DFT results

At the HSE06 hybrid DFT level, gallium tin niobium oxide (GaSnNbO$_{6}$) (space group P-42$_{1}$m) shows a theoretical band gap of 3.90 eV. According to TASK, gallium aluminum arsenide (Ga$_{2}$Al$_{7}$As$_{9}$) (space group P6$_{3}$cm) has a theoretical band gap of 2.47 eV. According to HSE06 hybrid DFT, LiGaGe$_{2}$N$_{4}$ (space group I-4) has a theoretical band gap of 3.84 eV. At the GW (G0W0 from r²SCAN) level, AlBO3 (space group C2/c) shows a theoretical band gap of 8.57 eV. At the HSE06 hybrid DFT level, SiSeS (space group P2$_{1}$/c) shows a theoretical band gap of 3.54 eV. According to G0W0 with spin-orbit coupling, platinum hafnium tin sulfide (Pt$_{3}$Hf$_{4}$SnS$_{16}$) (space group R-3m) has a theoretical band gap of 1.97 eV. According to HSE06 hybrid DFT, w-InN has a theoretical band gap of 0.67 eV. Experiment gives it a band gap of 0.7 eV (wurtzite, 298 K, approximate). At the r²SCAN+rVV10 level, LiMg$_{6}$CoTa$_{4}$O$_{18}$ (space group P3) shows a theoretical band gap of 2.14 eV. At the HSE06+D3 level, Cu$_{2}$BeGeTe$_{4}$ (space group I-4) shows a theoretical band gap of 0.86 eV. According to r2SCAN meta-GGA, Sc2MgZrB4N2 (space group R-3m) has a theoretical band gap of 0.00 eV. According to r2SCAN meta-GGA, MgB$_{2}$O$_{4}$ (space group P2$_{1}$) has a theoretical band gap of 6.76 eV. According to HSE06 hybrid DFT, bismuth titanium oxide (Bi$_{2}$Ti$_{2}$O$_{7}$) (space group P4$_{1}$2$_{1}$2) has a theoretical band gap of 3.78 eV. As measured, Bi2Ti2O7 (Fd-3m) has a band gap of 2.9 eV (powder). At the HSEsol level, Rb$_{4}$LiSn$_{8}$TeI$_{3}$Br$_{8}$Cl$_{8}$ (space group P1) shows a theoretical band gap of 2.77 eV. At the r2SCAN meta-GGA level, B1 CrN shows a theoretical band gap of 0.29 eV. According to HSE06+D3, RaGeAs$_{2}$ (space group I-42d) has a theoretical band gap of 0.57 eV. At the HSE06 hybrid DFT level, ScInSb2B3N3Te6 (space group P3) shows a theoretical band gap of 0.75 eV. At the rev-vdW-DF2 level, pyrite-type CuTe$_{2}$ shows a theoretical band gap of 0.00 eV. In experiments on CuTe2 (Pa-3), the band gap is 0 eV (a metal, no gap). At the HSE06 hybrid DFT level, CdZnInOF5 (space group Pc) shows a theoretical band gap of 3.79 eV. According to r²SCAN+rVV10, AgInGeSe4 (space group I-4) has a theoretical band gap of 1.36 eV. When AgInGeSe4 (tetragonal) is measured, the band gap is 1.58 eV. According to HSE06 hybrid DFT, VW$_{3}$Se$_{5}$S$_{3}$ (space group R3m) has a theoretical band gap of 0.00 eV. At the r²SCAN+rVV10 level, MgRuAlB6 (space group Pbam) shows a theoretical band gap of 0.00 eV. At the HSE06 hybrid DFT level, CuAl$_{2}$Si$_{2}$As$_{5}$ (space group P1) shows a theoretical band gap of 1.40 eV. At the HSE06 hybrid DFT level, potassium barium copper oxide (K$_{7}$Ba$_{5}$Cu$_{7}$O$_{12}$) (space group Cm) shows a theoretical band gap of 3.18 eV. At the HSE06 hybrid DFT level, Rb$_{6}$PdGe$_{4}$Cl$_{24}$ (space group Cm) shows a theoretical band gap of 2.63 eV. According to r2SCAN meta-GGA, lithiated spinel lithium cobalt oxide has a theoretical band gap of 1.96 eV. At the r2SCAN meta-GGA level, titanium selenide (TiSe) (space group R-3m) shows a theoretical band gap of 0.00 eV. At the HSE06 hybrid DFT level, BiSbTeSe$_{2}$ (space group R3m) shows a theoretical band gap of 1.12 eV. Measurements on BiSbTeSe2 (alloy, R-3m) find a band gap of 0.16 eV (300 K, onset of infrared transmittance). According to HSE06 hybrid DFT, gold niobium telluride (Au$_{3}$NbTe$_{4}$) (space group P-3m1) has a theoretical band gap of 0.00 eV. According to DD-r²SCANH with spin-orbit coupling, MoNS (space group R-3m) has a theoretical band gap of 2.04 eV. At the HSE06 hybrid DFT level, LaCd2ZnP3 (space group Cmcm) shows a theoretical band gap of 1.33 eV. According to DD-r²SCANH with spin-orbit coupling, ScTeI (space group Pmmn) has a theoretical band gap of 1.50 eV. At the r²SCANh level, Ge9Si (space group I-4) shows a theoretical band gap of 0.98 eV.